Simulation summary

compound & symmetry & system & theory & result & experiment \\
\hline
Hg2ZnTe2S & Cm & - & DFT-PBE & compression modulus 41 GPa & - \\
wurtzite CdTe & P6$_{3}$mc & - & PET-OMAD-S (machine-learned potential) & volume per atom 34.3 Å^3/atom & CdTe (F-43m): volume 34.01 Å³/atom (diffraction) \\
GaVC2 & P63mc, hexagonal & (11-20) facet, thickness t = 4.9 Å & revPBE & work function φ 3.77 eV & - \\
Ag & - & - & DFT (LDA) & electronic density of states near the Fermi level (within about 0.2 eV) 0.273 states/eV per atom; ⟨v$_{F}$⟩ 14.02 10⁵ m/s & - \\
InAlSb2 & R3m & (11-20) surface, 4.5 Å film & revTPSS & electron affinity 3.75 eV & - \\
TaSi$_{2}$ & P3$_{1}$12 & zirconium substituting for tantalum, 1 of 9 replaced & DFT-PBEsol & substitution energy -0.25 eV & - \\
Hf$_{2}$ZrTiO$_{8}$ & P$\bar{4}$2m & tantalum substituting for hafnium, 1 of 4 replaced & DFT-PBEsol & a-axis length 5.007 Å; c-axis length 5.048 Å; mean dopant–neighbour distance over the 8 closest atoms 2.155 Å; relative change in volume per atom -0.462 % & - \\
RuCoNi & P3m1 & - & DFT-PBEsol & electronic density of states near the Fermi level (within about 0.2 eV) 1.479 states/eV per atom; ⟨v$_{F}$⟩ 2.868 10⁵ m/s; spin polarization P close to the Fermi level -19.99 %; highest spin moment of any atom 1.509 μ_B & - \\
VCr3 & Fm-3m & - & MACE-MPA-0 (machine-learned potential) & volume per atom 12.1 Å^3/atom & - \\
LuTaO$_{4}$ & C2/m & - & DFT-r2SCAN & average electron effective mass 1.06 mₑ & - \\
YAlO$_{3}$ & - & (11$\bar{2}$0) slab, roughly 11 angstroms thick, using the ordered phase's crystallographic axes & HSE06@PBE & computed lowest direct bandgap 5.666 eV & - \\
WSeTe & Imm2 & two-dimensional (2D) nanosheet, 2-layer stack & optB86b-vdW & ionization potential 4.94 eV & - \\